DFT results

Within r²SCAN, Li3Tl2 (R-3m, No. 166) is found to have a D_calc of 7.26 g/cm^3, an E_hull (compound itself excluded from the hull) of -3 meV atom⁻¹, an atomization energy per atom of 2.05 eV/atom and an electronic DOS g(EF) of 0.22 per eV per atom.
CdGa2Te2Se2 (C2, No. 5) was studied in HSE, where its theoretical minimum direct energy gap equals 1.92 eV.
Within r²SCAN, CaSnP2 (I-42d, No. 122) is found to have a cell volume per atom of 27 Å³/atom.
Mn3In2O8 (C2/m, No. 12) was studied in r2SCAN+U, where its D_calc equals 5.54 g/cm^3 and its E_hull (compound itself excluded from the hull) equals 38 meV atom⁻¹.
BaRuSi (P4/nmm, No. 129) was studied in r²SCAN, where its magnetic moment per atom equals 0.0 μB/atom.
FeCo3 (Fm-3m) was studied in r²SCAN, where its magnetic moment per atom equals 2.1 μB/atom.
Ba5H2Se3F10 (P1) was studied in HSE, where its theoretical electronic band gap equals 2.3 eV.
Within r2SCAN+rVV10, KTlSe2 (I-4m2, No. 119) is found to have a magnetic moment per atom of 0.0 μB/atom.
K3WN3 (Cmcm, No. 63) was studied in r²SCAN, where its cell volume per atom equals 20 Å³/atom.
NaHfTaWO8 (I-4) was studied in DD-r2SCANH with spin-orbit coupling, where its smallest vertical gap relative to the band gap Eg, both from DD-r2SCANH equals 0.03 eV.
Within r²SCAN, BaRe2Si2 (I4/mmm, No. 139) is found to have a cell volume per atom of 21 Å³/atom.
Within r²SCAN, LiVTe2 (P-3m1) is found to have a largest atom-resolved magnetic moment of 2.23 μ_B, a saturation magnetisation μ_0M_s of 0.25 T, an absolute DOS spin polarization at EF of 90 % and a lowest energy among non-FM spin configurations, referenced to FM of 22 meV per magnetic atom.
Within DD-r2SCANH with spin-orbit coupling, PbSn3O8 (Cmmm, No. 65) is found to have a theoretical electronic band gap of 2.8 eV.
Within RPBE, Al4SiC4 (P63mc) (compare: mixture) is found to have a V_RPBE of 11.60 Å³/atom and a formation energy computed using the RPBE functional of -0.037 eV/atom. Measurements on it find a volume of 11.20 Å³/atom (298 K, diffraction).
Within r²SCAN, Cu4S3 (R-3m, No. 166) is found to have a magnetic moment per atom of 0.0 μB/atom.
RbMn2Zn2As3 (P4mm, No. 99) was studied in r2SCAN+rVV10, where its D_calc equals 5.19 g/cm^3, its E_hull (compound itself excluded from the hull) equals -8 meV atom⁻¹ and its atomization energy per atom equals 3.01 eV/atom.